Task: estimate the PBE+D3(BJ) result for ReSSe (space group P-6m2).
Answer: crystal density 9.205 g cm⁻³, mean nearest-neighbour distance 2.452 angstrom, a 3.149 angstrom, lattice parameter c 24.98 angstrom and ⟨d⟩ from the Re site to its 6 NNs 2.470 angstrom

Q: What does PBE+U give for orthorhombic EuLa3Pt2Al14 (space group Imm2, orthorhombic)?
A: The net magnetization is 0.4 μB/atom.

Task: estimate the MACE-MPA-0 (machine-learned potential) result for monoclinic GeZr2TiO8 (space group C2/m, monoclinic).
Answer: V/N 12 A^3/atom

Task: estimate the DFT (PBE) result for tetragonal SrCaSn2O6 (space group P4/mmm, tetragonal) (lattice parameters set to SrPbSn2O6 values) (remark: doubtful).
Answer: hole effective mass (harmonic mean over directions) 1.099 mₑ

Q: What does DFT (PBE) give for MgZn5Se6 (space group Cm)?
A: The crystal density is 4.718 g cm⁻³, the mean nearest-neighbour distance is 2.491 angstrom, the a is 15.15 angstrom, the cell length b is 4.083 angstrom, the lattice parameter c is 9.746 angstrom and the interaxial angle β in the conventional cell is 105.6 deg.

Q: What does PBE+U give for orthorhombic Li2MnRhF7 (space group Ima2, orthorhombic)?
A: The maximum local spin moment is 4.640 Bohr magnetons.

Q: What does HSE06@PBE give for monoclinic KInP2S7 (space group C2, monoclinic) ((010) plane strained biaxially by +3%)?
A: The theoretical energy gap is 3.0 eV.

Q: What does DFT (PBE) give for trigonal TiTaAl2 (space group P3m1, trigonal) ((0001) plane strained biaxially by +2.4%) (remark: doubtful: the average over energy may be far from the value at the Fermi level itself, and can even change the other way)?
A: The DOS near EF (about ±0.4 eV) is 0.848 states/eV per atom.

Task: estimate the EAM (force field) result for cubic Fe2Ni (space group Fd-3m, cubic).
Answer: V/N 11 A^3/atom

Task: estimate the DFT (PBEsol) result for Y4InN5 (space group Immm).
Answer: crystal density 6.416 g cm⁻³, mean nearest-neighbour distance 2.394 angstrom, a 3.417 angstrom, cell length b 4.839 angstrom, lattice parameter c 16.92 angstrom and ⟨d⟩ from the Y site to its 6 NNs 2.410 angstrom

Task: estimate the SCAN result for tetragonal FeCo2Ni (space group P4/mmm, tetragonal).
Answer: net magnetization 1.8 μB/atom

Q: What does PET-OMat-S (machine-learned potential) give for cubic Ga4As3N (space group P-43m, cubic)?
A: The V/N is 20 A^3/atom.

Q: What does DFT (PBE) give for a nanosheet of bismuth telluride (biaxial strain ε∥ = -1%)?
A: The E(ε) − E(0) is 1.504 meV/atom and the average in-plane stress (tensile positive) is -0.697 N/m.

Task: estimate the DFT-LDA result for GeSi2O6 (space group C2).
Answer: theoretical energy gap 4.7 eV

Q: What does SevenNet-0 (machine-learned potential) give for tetragonal Y2CoSn8 (space group P4/mmm, tetragonal)?
A: The V/N is 25 A^3/atom.

Q: What does DFT (PBEsol) give for α-Zr (space group P63/mmc)?
A: The crystal density is 6.770 g cm⁻³, the mean nearest-neighbour distance is 3.148 angstrom, the a is 3.178 angstrom, the lattice parameter c is 5.116 angstrom and the ⟨d⟩ from the Zr site to its 12 NNs is 3.163 angstrom.
Experimentally, it has a density of 6570 kg/m³ (300 K) and a = 3.23, c = 5.133 Å (hcp, 298 K).

Q: What does DFT (PBE) give for hexagonal YRu3AlSi (space group P6_3/mmc, hexagonal)?
A: The a is 5.529 angstrom, the lattice parameter c is 7.529 angstrom, the crystal density is 7.452 g cm⁻³ and the mean nearest-neighbour distance is 2.588 angstrom.

Task: estimate the DFT (PBEsol) result for BaCrSb2 (space group I4/mmm) (-1.5% uniaxial strain along [001]).
Answer: net magnetization 0.0 μB/atom

Task: estimate the DFT (PBEsol) result for CrVO4 (space group Cmmm).
Answer: net magnetization 0.5 μB/atom

Q: What does r2SCAN meta-GGA give for orthorhombic MnFePtPd (space group Pmmm, orthorhombic)?
A: The DOS near EF (about ±0.4 eV) is 0.537 states/eV per atom and the maximum local spin moment is 3.981 Bohr magnetons.

Task: estimate the rev-vdW-DF2 result for tetradymite-type Sb2SeTe2 ((0001) plane strained biaxially by +1.6%).
Answer: V/N 32 A^3/atom
In experiments on unstrained Sb2SeTe2 (R-3m), the volume is 30.32 Å³/atom (302 K, diffraction).

Task: estimate the DFT (PBE) result for tausonite (strontium titanate) ((111) plane strained biaxially by -1.5%).
Answer: hole effective mass (harmonic mean over directions) 1.149 mₑ, E(ε) − E(0) 6.334 meV/atom and mean in-plane normal stress in the tension-positive convention -5.608 GPa

Q: What does SevenNet-0 (machine-learned potential) give for HfVO4 (space group R-3m)?
A: The lowest q = 0 optical phonon frequency ν_opt (minus sign if imaginary) is 115.7 1/cm.

Q: What does SevenNet-0 (machine-learned potential) give for trigonal GaIn5N6 (space group P3m1, trigonal) (-2.4% uniaxial strain parallel to [0001])?
A: The E(ε) − E(0) is 4.498 meV/atom and the longitudinal stress in uniaxial tension (+) or compression (−) is -3.788 GPa.

Task: estimate the LAK result for Mn2Sb (space group P-62m).
Answer: theoretical energy gap 0.0 eV

Q: What does DFT (PBEsol) give for FeSi-type OsSi (space group P213)?
A: The a is 4.749 angstrom, the crystal density is 13.54 g cm⁻³, the mean nearest-neighbour distance is 2.380 angstrom and the minimum pair distance r_min around Os sites is 2.380 angstrom.
When OsSi (P213) is measured, a = 4.729 Å and the density is 13.71 g/cm³ (FeSi type).

Task: estimate the r2SCAN meta-GGA result for monoclinic CoBi2MnO6 (space group C2/c, monoclinic).
Answer: net magnetization 0.6 μB/atom

Q: What does DFT (PBEsol) give for CoAu3 (space group Pm-3m) (remark: not the ground state)?
A: The net magnetization is 0.4 μB/atom.

Q: What does r2SCAN meta-GGA give for hexagonal hafnium carbide (space group P6_3/mmc, hexagonal) (remark: doubtful: it includes the strain energy of another functional's geometry)?
A: The ΔE relative to the B1 phase is 256.7 meV/atom.

Task: estimate the DFT (PBEsol) result for Cd2Hg3Se2Te3 (space group Imm2).
Answer: distance from Se to its farthest first-shell neighbor 2.696 angstrom

Task: estimate the DFT (PBEsol) result for MnFe6Co (space group P4/mmm).
Answer: DOS near EF (about ±0.2 eV) 0.923 states/eV per atom, near-EF spin polarization 28.24 % and maximum local spin moment 2.286 Bohr magnetons

Q: What does DFT (PBE) give for olivine-type lithium cobalt phosphate?
A: The net magnetization is 0.4 μB/atom.
When it is measured, the saturation moment per atom is 0.5143 μB (olivine, orthorhombic, along b, pulsed-field magnetization).